DFT results

r2SCAN meta-GGA predicts that intermetallic V4MnRu (P4/mmm) has a cell volume per atom of 12.7 Å^3/atom.
DFT (PBEsol) gives Ti3Si4C7 (R3m) a cell volume per atom of 11.4 Å^3/atom.
DFT (PBEsol) predicts that NbMo3CN3 (P3m1) (+2.4% biaxial strain in the (0001) plane) has a cell volume per atom of 10.5 Å^3/atom.
HSE06 hybrid DFT predicts that Sc3PtGaAl2SnGe (Ima2) has a cell volume per atom of 18.5 Å^3/atom.
rVV10 predicts that C10H24N2NiO6 (C2) (at 1 GPa) has a cell volume per atom of 8.1 Å^3/atom. In experiments on C10H24N2NiO6 (C2) at ambient pressure, the volume is 8.98 Å³/atom (293 K, diffraction).
r2SCAN meta-GGA predicts that Rb2K2Zn2SiGe (Cm) (Cm order with 50% unlike pairs) has a cell volume per atom of 32.6 Å^3/atom.
MS-B86bl predicts that NaInO2 (R-3m) (-1.6% uniaxial strain along [1-100]) has a cell volume per atom of 12.8 Å^3/atom.
DFT (PBEsol) gives ScTi3P2 (scandium titanium phosphide) (I4mm) a cell volume per atom of 15.1 Å^3/atom.
GFN1-xTB (tight binding) gives intermetallic Rh8Au (I4/mmm) (-1% biaxial strain in the (001) plane) a cell volume per atom of 14.5 Å^3/atom.
PET-OMat-S (machine-learned potential) gives Pd7PbP2 (palladium lead phosphide) (I4/mmm) (-1.2% biaxial strain in the (001) plane) a cell volume per atom of 16.1 Å^3/atom.
DFT-LDA predicts that HfPtTe4 (hafnium platinum telluride) (P2/m) has a cell volume per atom of 26.7 Å^3/atom.
DFT (PBEsol) gives La2PdCuSi4 (lanthanum palladium copper silicide) (Amm2) a cell volume per atom of 18.7 Å^3/atom.
SevenNet-l3i5 (machine-learned potential) gives VCrC (P-31m) a cell volume per atom of 10.5 Å^3/atom.
r2SCAN meta-GGA predicts that intermetallic HfMn2Ni9 (I4/mmm) (I4/mmm order with 56% unlike pairs) has a cell volume per atom of 11.7 Å^3/atom.
DFT (PBEsol) predicts that intermetallic Hf4ZrRh (P4/mmm) (+1% uniaxial strain along [001]) has a cell volume per atom of 20.0 Å^3/atom.
PET-OMat-S (machine-learned potential) gives intermetallic TiFePd2 (I4/mmm) a cell volume per atom of 14.4 Å^3/atom.